Calculated properties

Calculations on rutile TiO2 (P4_2/mnm) with HSEsol yield a theoretical VBM–CBM gap of 3.33 eV. When it is measured, the band gap is 3.05 eV (rutile, approximate).
Calculations on Fe2As(001) (P4/nmm) (11.6 Å thick film) with PBE yield a theoretical VBM–CBM gap of 0.00 eV. Measurements on bulk Fe2As (P4/nmm) find a band gap of 0 eV (metallic, no gap).
Calculations on a free-standing 2D crystal of TiPtSe2Te2 with LDA yield a theoretical VBM–CBM gap of 0.23 eV.
Calculations on ordered GeS0.2Se0.4Te0.4 (Cm) with PBEsol yield a theoretical VBM–CBM gap of 0.25 eV.
With HSE06@PBE, we obtain for α-MoO3 (Pnma) a theoretical VBM–CBM gap of 3.34 eV. Measurements on it find an optical gap of 3.1 eV (α, orthorhombic, powder, 298 K, approximate, UV-Vis diffuse reflectance).
With PBEsol, we obtain for CaF2 (Pmc2_1) a theoretical VBM–CBM gap of 6.19 eV. Measurements on CaF2 (Fm-3m) find a band gap of 12.2 eV.
With PBEsol, we obtain for Ge3Si2C(100) (Imm2) (3.6 Å thick film) a theoretical VBM–CBM gap of 0.17 eV.
With PBE+D3, we obtain for Zn3S2Se(11-20) (P3m1) (5.8 Å thick film) a theoretical VBM–CBM gap of 2.29 eV.